Computed values

AlCuEu2Sn2 (space group P3m1, trigonal); r2SCAN+rVV10; largest local moment: 6.81 μB; net magnetization: 1.12 T; absolute DOS spin polarization at EF: 73 %; min(E_non-FM) − EFM: 7 meV per magnetic atom
AgLiSrTe2 (space group P3m1, trigonal); an optimally tuned hybrid with spin-orbit coupling; calculated band gap: 2.72 eV
Al3Cl (space group P3m1, trigonal); r2SCAN+rVV10; atomic volume: 19.5 Å3/atom
Zr2NF2 (space group P-3m1); r2SCAN+rVV10; atomic volume: 12.7 Å3/atom
CaCuO2Br (space group Cmmm); r2SCANh; atomic volume: 17.7 Å3/atom
Li2NiO8Y4 (space group C2/m, monoclinic); r2SCAN+rVV10 (remark: the magnetic order is undecided); net magnetic moment μ: 0.13 μB/atom
P2Rh2Sr (space group I4/mmm, tetragonal); r²SCAN; atomic volume: 18.5 Å3/atom
TlYZr3S8 (space group R-3m); HSE; calculated band gap: 1.54 eV
Hf2Ni (space group Fddd); GGA-PBE; calculated density: 12.77 g/cm3; energy relative to competing phases: 14 meV/atom; cohesion energy: 6.18 eV/atom; DOS at EF: 1.11 per eV per atom
AgTeTl (space group P63/mmc, hexagonal); GGA-PBE; atomic volume: 31.4 Å3/atom; vs observed: AgTeTl (Pnma): volume 27.44 Å³/atom (diffraction)
Pt2SeTe3 (space group P-3m1, trigonal); r2SCAN+rVV10; atomic volume: 24.1 Å3/atom
B2H5Cl (space group P21/m); r2SCAN+D4; calculated density: 1.11 g/cm3; energy relative to competing phases: -2 meV/atom